Calculated properties

Se4SnTa (P2/m) by PET-MAD-S 1.6 (machine-learned potential) (remark: doubtful: it includes the strain energy of another functional's geometry) => formation energy -0.63 eV per atom
Janus SSeSn, sheet, 1L by PBE+D3 (remark: doubtful: it includes the strain energy of another functional's geometry) => formation energy -0.33 eV per atom
Ge2O6Sn (C2/c) by PBEsol => formation energy -1.69 eV per atom
Ag2Au3Cu7 (P-4m2) by LDA (remark: doubtful: it includes the strain energy of another functional's geometry) => formation energy 0.00 eV per atom
CMoTi (I-4m2) by SevenNet-0 (machine-learned potential) => formation energy -0.64 eV per atom
beta-Y2Si2O7 (C2/m) by optB88-vdW => formation energy -3.46 eV per atom
CZn2 (P42/mnm) by optB86b-vdW (remark: doubtful: it includes the strain energy of another functional's geometry) => formation energy 0.61 eV per atom
Bi8I2KNaO12 (Immm) by SevenNet-0 (machine-learned potential) => formation energy -1.09 eV per atom
In3P2Sb (Imm2) by PET-OMat-S (machine-learned potential) => formation energy -0.16 eV per atom
AuS (gold monosulfide) (P63mc) by PBEsol => formation energy 0.19 eV per atom
Au2I2PTe3 (Pm) by PBE => formation energy -0.08 eV per atom
beta-Sn3N4 (P63/m) by PET-MAD-S 1.6+D3(BJ) (machine-learned potential) => formation energy 0.15 eV per atom
CdCoO2 (R-3m) by vdW-DF2 (remark: doubtful: it includes the strain energy of another functional's geometry) => formation energy -1.06 eV per atom
AgPS3 (C2/m) by MS2 (remark: doubtful: it includes the strain energy of another functional's geometry) => formation energy -0.16 eV per atom
Co2B (dicobalt boride) (I4/mcm) by PBEsol => formation energy -0.28 eV per atom
K2Li8NbO10Ta (P1) by MACE-MPA-0 (machine-learned potential) => formation energy -2.36 eV per atom
O6RuSr2Ti (P4/mmm) by PBEsol => formation energy -2.61 eV per atom
corundum-type titanium(III) oxide (R-3c) by SCAN (remark: doubtful: it includes the strain energy of another functional's geometry) => formation energy -3.23 eV per atom; vs experimental value: formation enthalpy -1521.9 kJ/mol
CdO2Zn (P3m1) by PBE+D4 (remark: doubtful: it includes the strain energy of another functional's geometry) => formation energy -1.23 eV per atom
AlAs2BiGa2InSb (Pm) by PBE+D3 => formation energy -0.19 eV per atom
orthorhombic platinum silicide by PBE => formation energy -0.67 eV per atom; vs experimental value: formation enthalpy -120 kJ/mol (298.15 K)
olivine lithium iron arsenate (Pnma) by r2SCAN (remark: not the ground state) => formation energy -1.65 eV per atom
AlMo3 (Immm) by LDA (remark: doubtful: it includes the strain energy of another functional's geometry) => formation energy -0.07 eV per atom
Bi2ScIn3Sb2Te12, sheet by PBE => formation energy -0.32 eV per atom